Calculated properties

With SCC-DFTB+LJ (tight binding), we obtain for C24H28N2O4 (space group C2/c) (at 1 GPa) (remark: doubtful) an orientationally averaged effective hole mass (harmonic average) of 4.445 mₑ.
Calculations on Y4SSe5 (space group C2/m) with hybrid DFT (HSE06) (remark: doubtful: it includes the strain energy of another functional's geometry) yield a formation enthalpy of -2.11 eV/atom.
With DFT (LDA), we obtain for CdHgZnSe3 (space group P3m1) a second-order elastic constant C44 of 10.48 GPa, a Hill-averaged Poisson ratio of 0.404, an aggregate compressional wave velocity V_P of 3.553 km/s, a shear sound speed (polycrystalline) of 1.426 km/s and a Debye temperature from elastic constants of 163.6 K.
Calculations on trifluorosilane (space group P63) (at 8 GPa) with HSE06+D3 yield a cell length a of 5.289 Å, a D_calc of 2.754 g/cm³, an average nearest-neighbour interatomic distance of 1.517 Å and a mean first-shell distance at the Si site of 1.430 Å.
With TM, we obtain for Ruddlesden–Popper K3Cd2F7 (space group I4/mmm) (remark: doubtful: it includes the strain energy of another functional's geometry) a formation enthalpy of -2.55 eV/atom.
With DFT (r2SCAN), we obtain for K5HF4 (space group R-3m) an effective mass of electrons of 0.55 mₑ.
With DFT (PBEsol), we obtain for MnAl2Pb (space group P63/mmc) (remark: doubtful) a highest spin moment of any atom of 0.210 Bohr magnetons.
With DFT (r2SCAN), we obtain for Pd7Pb (space group Fm-3m) (at 8 GPa) a volume per atom of 15.2 Å^3/atom.
Calculations on Ru3MoN2 (space group P3m1) with PET-MAD-S 1.6 (machine-learned potential) yield a volume per atom of 11.2 Å^3/atom.
Calculations on SrTiN2O8 (space group C2/c) (-2.4% biaxial strain in the (100) plane) with hybrid DFT (HSE06) yield a theoretical electronic band gap of 3.81 eV.
Calculations on GdCu2 (space group Imma) with DFT (PBEsol) yield a volume per atom of 17.4 Å^3/atom.
As measured, unstrained AgGaP2Se6 (P-31c) has a volume of 23.44 Å³/atom (diffraction). Calculations on AgGaP2Se6 (space group P-31c) (+0.5% biaxial strain in the (0001) plane) with r2SCAN+D3(BJ) yield a volume per atom of 23.6 Å^3/atom.